Simulation summary

Experimentally, Sn (alpha-Sn, diamond structure, Fd-3m) has a highest zone-centre phonon of 197 cm⁻¹ (film, Raman spectroscopy). optB88-vdW gives gray tin (Sn) (remark: without LO-TO splitting) a highest zone-center phonon frequency of 173 cm-1.
In experiments on ZnSe (F-43m), the highest zone-centre phonon is 205 cm⁻¹ (zinc blende, powder, 300 K, Raman scattering). RPBE predicts that cubic ZnSe (remark: without LO-TO splitting) has a highest zone-center phonon frequency of 184 cm-1.